| Formula | Space group | System | measured | Method | Remark | Result |
|---|---|---|---|---|---|---|
| Be2Ge2P3As | C2 | - | - | r²SCAN | - | transverse speed of sound in a polycrystal 4.207 km/s; elastic Debye temperature 527.1 K |
| β-oxygen | - | -1% biaxial strain in the (0001) plane | - | r2SCAN+D3(BJ) | - | mean electron mass 2.76 m_e |
| Ni₂Fe₇ | P3̄m1 | +3.6% biaxial strain in the (0001) plane, other dimensions held | - | HSE | - | calculated band gap 0.00 eV |
| Y2CoPd3 | R-3m | - | - | GGA-PBEsol | - | lowest optical phonon at the zone centre (negative if imaginary) 56.52 cm⁻¹ |
| PdZrMoSe6 | P3m1 | - | - | rVV10 | - | volume 23.0 Å³/atom |
| C₁₈H₄F₄N₄Te₄ | P1̄ | - | - | r2SCAN+D3(BJ) | - | volume 13.9 Å³/atom |
| Ru₈Pd | I4/mmm | - | - | HSE | - | elastic constant C33 514.0 GPa; elastic constant C44 260.9 GPa; Poisson's ratio (Hill average) 0.245; longitudinal speed of sound in a polycrystal 6.838 km/s; transverse speed of sound in a polycrystal 3.974 km/s; elastic Debye temperature 552.5 K |
| Sr2Nb2O7 | Cmc21 | -0.8% uniaxial strain along [001] | - | GGA-PBEsol | - | energy relative to the unstrained cell 0.506 meV/atom; uniaxial stress, positive in tension -1.294 GPa |
| Lu2IrCo | P4/mmm | at 10 GPa | - | GGA-PBEsol | doubtful: the k-mesh, or the interpolation on it, may be too coarse | density of states within about 0.2 eV of the Fermi level 0.406 states/eV per atom |
| Al₂MgTe₄ | I422 | at 4 GPa | - | r²SCAN | - | volume 27.4 Å³/atom |
| SrAgAl3Ga3 | P4mm | -1% biaxial strain in the (100) plane | - | PET-OMAD-S (machine-learned potential) | - | volume 19.8 Å³/atom |
| In₂CuAgNi₂ | P3m1 | - | - | vdW-DF2 | - | density of states within about 0.2 eV of the Fermi level 0.449 states/eV per atom |
| zirconium monotelluride (ZrTe) | I4₁md | - | ZrTe (P-6m2): volume 23.68 Å³/atom (diffraction) | PET-OMat-S (machine-learned potential) | - | volume 24.3 Å³/atom |
| RuHf₃Ba₄O₁₂ | P4/mmm | - | - | SevenNet-l3i5 (machine-learned potential) | - | lowest optical phonon at the zone centre (negative if imaginary) 55.07 cm⁻¹ |
| Ni₅Mn₄ | I4/m | - | - | GGA-PBEsol | - | density 9.067 g/cm³; mean distance to the nearest neighbour 2.359 Å; lattice constant a 8.618 Å; lattice constant c 2.531 Å; mean distance from the Mn site to its 13 nearest neighbours 2.489 Å |
| GaHgBr₄ | P1̄ | - | - | MACE-MPA-0+D3(BJ) (machine-learned potential) | - | volume 32.2 Å³/atom |